{"formula": "Ca₃MgPd₈", "sg": "Cm", "case": "neutral carbon in an interstitial position, 36-atom host supercell", "xc": "hybrid DFT (HSE06)", "density of electronic states g(E) within roughly 0.4 eV on either side of the Fermi level [states/eV per atom]": 0.353}
{"formula": "AuSbS₂", "sg": "P1̄", "case": "neutral antimony vacancy defect, 32-atom host supercell", "xc": "DFT-PBEsol", "calculated max. energy gap near EF [eV]": 0.816, "calculated HOMO-LUMO energy gap ΔEHL [eV]": 0.075}
{"formula": "orthorhombic AgCNS", "sg": "Pnnm", "case": "Ti substituting for Ag, 1 in 8", "xc": "TASK", "total magnetic moment per cell [Bohr magnetons]": 1, "highest spin magnetic moment among all atomic sites [Bohr magnetons]": 1.348}
{"formula": "LaAuAl₆", "sg": "P4/mmm", "xc": "WC", "remark": "doubtful: it includes the strain energy of another functional's geometry", "enthalpy of formation [eV atom⁻¹]": -0.37}
{"formula": "LaAg2Al2", "sg": "I4/mmm", "case": "(100) surface, 4.5 Å film", "xc": "DFT-PBEsol", "surface energy per unit area [J/m2]": 1.23}
{"formula": "Sr2BiF2", "sg": "I4/mmm", "case": "(101) surface, 15.5 Å film", "xc": "SOGGA", "remark": "doubtful: it includes the strain energy of another functional's geometry", "surface energy per unit area [J/m2]": 0.63}
{"formula": "(100)-oriented Pt₆Ni₅Al surface", "sg": "C2/m", "case": "film thickness 19.4 Å", "xc": "hybrid DFT (HSE06)", "density of electronic states g(E) within roughly 0.2 eV on either side of the Fermi level [states/eV per atom]": 0.265, "electron spin polarization in an energy window around EF [%]": -12.42, "highest spin magnetic moment among all atomic sites [Bohr magnetons]": 1.357}
{"formula": "Mo2IrNiGe2", "sg": "P-4m2", "case": "(001) surface, 6.3 Å film", "xc": "hybrid DFT (HSE06)", "total magnetic moment per atom [μB/atom]": 0.46}
{"formula": "NbRu2Pt", "sg": "P4/mmm", "xc": "SOGGA", "density of electronic states g(E) within roughly 0.4 eV on either side of the Fermi level [states/eV per atom]": 0.793}
{"formula": "Sc₂TaNbGe₂", "case": "thin film exposing the (001) face, ≈15 Å thick, Sc → Hf substitution at the outermost Sc sites", "xc": "hybrid DFT (HSE06)", "calculated band gap [eV]": 0.00}
{"formula": "Ru2Co2NiSi10", "case": "(110) film, about 9 Å thick (on the ordered crystal's own axes)", "xc": "HSE12", "calculated band gap [eV]": 0.00}
{"formula": "Ga2BN3", "sg": "Imm2", "xc": "DFT (r2SCAN)", "calculated band gap [eV]": 3.15}
{"formula": "CrFeCoGa", "sg": "F-43m", "case": "(110) surface, 4.0 Å film", "xc": "vdW-DF", "remark": "doubtful: it includes the strain energy of another functional's geometry", "surface energy per unit area [J/m2]": 1.71}
{"formula": "(010)-oriented Mg₂Nb₂O₇ surface", "sg": "C2/m", "case": "film thickness 8.7 Å", "xc": "optPBE-vdW", "remark": "doubtful: it includes the strain energy of another functional's geometry", "surface energy per unit area [J/m2]": 0.82}
{"formula": "(0001)-oriented MgIn₆Sn₂ surface", "sg": "P3̄m1", "case": "film thickness 9.9 Å", "xc": "DFT-PBEsol", "workfunction [eV]": 3.81}
{"formula": "CoPt₅Cu₄", "sg": "P4/mmm", "xc": "EAM (force field)", "elastic stiffness constant C44 [GPa]": 84.72, "isotropic Poisson ratio (VRH)": 0.375, "polycrystalline longitudinal sound velocity [km s⁻¹]": 4.055, "transverse elastic wave velocity in the polycrystal [km s⁻¹]": 1.816, "Debye temperature (elastic) [K]": 260.6}
{"formula": "SrCuZn₃", "sg": "C2/c", "case": "substitutional potassium impurity at the strontium site, sublattice concentration 1/6", "xc": "DFT-PBEsol", "density of electronic states g(E) within roughly 0.4 eV on either side of the Fermi level [states/eV per atom]": 0.496}
{"formula": "(112̄0)-oriented Ca₂Mg₂Cu surface", "sg": "R3̄m", "case": "film thickness 7.8 Å", "xc": "DFT (r2SCAN)", "density of electronic states g(E) within roughly 0.2 eV on either side of the Fermi level [states/eV per atom]": 0.786}
{"formula": "Hf₂TaSe₄Te₂", "sg": "P3m1", "case": "neutral selenium vacancy defect (site 3 of 4), 36-atom host supercell", "xc": "r2SCAN+D3(BJ)", "average outward displacement of the defect's nearest neighbors [Å]": -0.018, "greatest distance moved by any host atom [Å]": 0.038}
{"formula": "W₂P₃", "sg": "C2/m", "case": "neutral oxygen in an interstitial position, 30-atom host supercell", "xc": "DFT (r2SCAN)", "greatest distance moved by any host atom [Å]": 0.851}
{"formula": "Ti₃Ir₂NiInAl₂", "sg": "Amm2", "case": "neutral aluminum vacancy defect, 27-atom host supercell", "xc": "DFT-PBEsol", "density of electronic states g(E) within roughly 0.4 eV on either side of the Fermi level [states/eV per atom]": 0.594}
{"formula": "TaW₅Mo₂", "sg": "Pbam", "case": "neutral antisite tungsten on the tantalum sublattice, 32-atom supercell, referenced to the pure elements", "xc": "PET-OMAD-S (machine-learned potential)", "E_f [eV]": 0.35}
{"formula": "Hg₂Zn₂S₃Te", "sg": "Pm", "case": "substitutional antimony impurity at the tellurium site (next to 3 Hg and 1 Zn), sublattice concentration 1/4", "xc": "hybrid DFT (HSE06)", "remark": "doubtful: the k-mesh, or the interpolation on it, may be too coarse", "total magnetic moment per cell [Bohr magnetons]": 0.000, "highest spin magnetic moment among all atomic sites [Bohr magnetons]": 0.000}
{"formula": "ZrTa₂WC₄", "sg": "I4̄m2", "case": "neutral zirconium vacancy defect, 32-atom host supercell", "xc": "DFT (r2SCAN)", "density of electronic states g(E) within roughly 0.4 eV on either side of the Fermi level [states/eV per atom]": 0.250}
{"formula": "Rb₄Na₂BiAs", "sg": "C2/m", "xc": "MACE-MPA-0 (machine-learned potential)", "mean atomic volume [Å³ per atom]": 42.0}
{"formula": "V₂Pt₃Se₅Te₅", "sg": "Cm", "case": "nanosheet, 1 monolayer", "xc": "r2SCAN+D3(BJ)", "total magnetic moment per atom [μB/atom]": 0.14}
{"formula": "(100)-oriented CoAgCu surface", "sg": "C2/m", "case": "film thickness 11.9 Å", "xc": "HSEsol", "density of electronic states g(E) within roughly 0.2 eV on either side of the Fermi level [states/eV per atom]": 0.245, "electron spin polarization in an energy window around EF [%]": -16.38}
{"formula": "Na₃HoCl₆", "sg": "P2₁/c", "xc": "DFT-PBEsol", "mean atomic volume [Å³ per atom]": 24.6, "observed": "volume = 25.39 Å³/atom (293 K, diffraction)"}
{"formula": "CoPtNi₆", "sg": "P4/mmm", "case": "neutral antisite platinum on the cobalt sublattice, 32-atom supercell, referenced to the pure elements", "xc": "PET-OMat-S (machine-learned potential)", "E_f [eV]": -0.26}
{"formula": "Sr₂MgIn₇", "sg": "P4̄m2", "case": "neutral interstitial strontium, 40-atom host supercell", "xc": "r2SCAN+D3(BJ)-ATM+SOC", "density of electronic states g(E) within roughly 0.4 eV on either side of the Fermi level [states/eV per atom]": 0.308}
{"formula": "(001)-oriented Co₃PtNi₂ surface", "sg": "I4₁/amd", "case": "film thickness 21.0 Å", "xc": "SOGGA", "workfunction [eV]": 4.73}
{"formula": "thortveitite-type scandium pyrogermanate", "sg": "C2/m", "case": "substitutional silicon impurity at the germanium site, sublattice concentration 1/6", "xc": "DFT (r2SCAN)", "substitution energy E_sub [eV]": -3.66}